DFT results

compound  symmetry  method  result  measured
hcp Gd  P63/mmc  r²SCAN0  lattice constant a 3.671 Å; lattice constant c 6.056 Å  a = 3.62, c = 5.74 Å (hcp)
B2 LaMg  Pm-3m  HSE06 hybrid DFT  lattice constant a 3.980 Å  a = 3.96 Å (CsCl type, 298 K)
KBOC  #160  RPBE  lattice constant a 10.272 Å; lattice constant c 9.284 Å  a = 10.075, c = 8.864 Å (296 K, diffraction)
tetragonal strontium acetylide  #139  rVV10  lattice constant a 4.105 Å; lattice constant c 6.804 Å  a = 4.12, c = 6.72 Å (CaC2 type)